DFT results

Formula; Space group; lab value; Functional; Remark; Highest-frequency Γ mode without LO–TO splitting [cm-1]
BeBrCl; C2/m; -; r2SCAN+rVV10; without LO-TO splitting; 648
AgS2Sc; P6_3mc; -; r2SCAN+rVV10; without LO-TO splitting; 374
matlockite-type BrFPb; -; -; r2SCAN+rVV10; without LO-TO splitting; 275
2H-LiNbS2; -; -; r2SCAN+rVV10; without LO-TO splitting; 468
Ag2KP; P4/nmm; -; r2SCAN+rVV10; without LO-TO splitting; 304
BiClTe; P2_1/m; -; r2SCAN+rVV10; without LO-TO splitting; 171
B2K2O6Sn; R-3m; -; r2SCAN+rVV10; without LO-TO splitting; 1237
K3SbTe3; P2_13; -; r2SCAN+rVV10; without LO-TO splitting; 171
La2MgHfO6; P21/c; -; r2SCAN; without LO-TO splitting; 693
ScAl2BC2O2; P-3m1; -; r2SCAN; without LO-TO splitting; 1618
In(SH)S; R3m; -; r2SCAN; without LO-TO splitting; 2303
Tl2Ac2SnTe5; Cm; -; r2SCAN+rVV10; without LO-TO splitting; 124
GaKNa2O3; Pnma; -; r2SCAN; without LO-TO splitting; 750
tetrarooseveltite (AsBiO4); -; -; r2SCAN; without LO-TO splitting; 808
Al3ClGe3Li4O12; P-43n; -; r2SCAN; without LO-TO splitting; 908
NaReO4; I-42m; -; r2SCAN; without LO-TO splitting; 985
LiBr·H2O; Pmma; -; r2SCAN+rVV10; without LO-TO splitting; 3511
F4KLu; Cmcm; -; r2SCAN; without LO-TO splitting; 546
GaInLa2O6; P2_1/c; -; r2SCAN; without LO-TO splitting; 651
AlPSi; Imm2; -; HSE06; without LO-TO splitting; 504
Na2O6TiW; P2_1/c; -; r2SCAN; without LO-TO splitting; 935
LiNO3; R-3c; highest zone-centre phonon = 1385 cm⁻¹ (single crystal, polarized Raman spectroscopy); r2SCAN+rVV10; without LO-TO splitting; 1407
hexagonal K2SiF6; P63mc; K2SiF6 (Fm-3m): highest zone-centre phonon = 740 cm⁻¹ (powder, infrared absorption in Nujol mull); r2SCAN; without LO-TO splitting; 796
CaPbSe2; R-3m; -; r2SCAN; without LO-TO splitting; 197
Sr(BF4)2; I4/m; -; r2SCAN+rVV10; without LO-TO splitting; 1060
MgPH; C2; -; r2SCAN; without LO-TO splitting; 2387
ZrGeO4; I41/a; highest zone-centre phonon = 802 cm⁻¹ (powder, Raman spectroscopy); r2SCAN; without LO-TO splitting; 794
τ-H2O8P2Zr; -; -; r2SCAN; without LO-TO splitting; 3633
I6Ra2Sr; I4/mmm; -; r2SCAN+rVV10; without LO-TO splitting; 111
O2ScTl; Pmmn; -; r2SCAN; without LO-TO splitting; 580
Pb2BrCl3; Pn-3m; -; r2SCAN+rVV10; without LO-TO splitting; 194
HgSe4SnTl2; I-42m; -; r2SCAN+rVV10; without LO-TO splitting; 237